Computed values

According to r²SCANh, PtZn<sub>2</sub>Si [No. 122] has a volume of 17 Å³/atom. At the HSE level, PbLuCuSe<sub>3</sub> [No. 62] shows a volume of 24 Å³/atom. Measurements on ZnSb2O6 (P42/mnm) find a volume of 11.19 Å³/atom (diffraction). According to HSE, trirutile ZnSb<sub>2</sub>O<sub>6</sub> has a volume of 11 Å³/atom. According to r²SCAN+rVV10, ScNb3Se6 [P6322] has a volume of 21 Å³/atom. At the r²SCAN level, Ga<sub>2</sub>SnSe<sub>3</sub> [No. 156] shows a volume of 29 Å³/atom. Measurements on AgBiS2 (P-3m1) find a volume of 22.79 Å³/atom (diffraction). At the r²SCAN level, AgBiS<sub>2</sub> [No. 15] shows a volume of 23 Å³/atom. At the r²SCAN+rVV10 level, BaCaPH [No. 160] shows a volume of 26 Å³/atom. According to r²SCAN, AgSe [Pa-3] has a volume of 24 Å³/atom. According to r²SCAN, Mo2O5Cl2 [Cmc21] has a volume of 18 Å³/atom. Experimentally, SiS2 (I-42d) has a volume of 21.34 Å³/atom (diffraction). At the r²SCAN level, HP3-SiS<sub>2</sub> shows a volume of 22 Å³/atom. At the r²SCAN level, Cu4Sn3Ge [P-6m2] shows a volume of 18 Å³/atom. According to r²SCANh, Ga<sub>4</sub>Al<sub>4</sub>P<sub>6</sub>S<sub>3</sub> [No. 36] has a volume of 21 Å³/atom. At the r²SCAN+D4 level, GaGeSe [No. 166] shows a volume of 24 Å³/atom. According to GGA-PBEsol, IrOs<sub>2</sub>O<sub>6</sub> [No. 136] has a volume of 11 Å³/atom. At the r²SCAN+U level, CrZrSbO<sub>6</sub> [No. 163] shows a volume of 11 Å³/atom. At the r²SCAN+rVV10 level, LiPo4Te3 [P4/nmm] shows a volume of 34 Å³/atom. According to r²SCAN, Rb<sub>3</sub>CuSiTe<sub>4</sub> [No. 19] has a volume of 37 Å³/atom. According to r²SCAN+rVV10, CsInSb4 [C2] has a volume of 40 Å³/atom. At the r²SCAN+rVV10 level, SnSb<sub>2</sub> [No. 191] shows a volume of 28 Å³/atom. According to r²SCAN, La<sub>3</sub>CuNi<sub>2</sub>O<sub>9</sub> [No. 165] has a volume of 11 Å³/atom. According to GGA-PBEsol, TiGeAs [No. 129] has a volume of 16 Å³/atom. At the r²SCAN+rVV10 level, Se<sub>8</sub>S [No. 5] shows a volume of 27 Å³/atom. According to r²SCAN, MoTc6N [R-3] has a volume of 13 Å³/atom. At the HSE level, La3Cu3BiSb3 [R3c] shows a volume of 24 Å³/atom.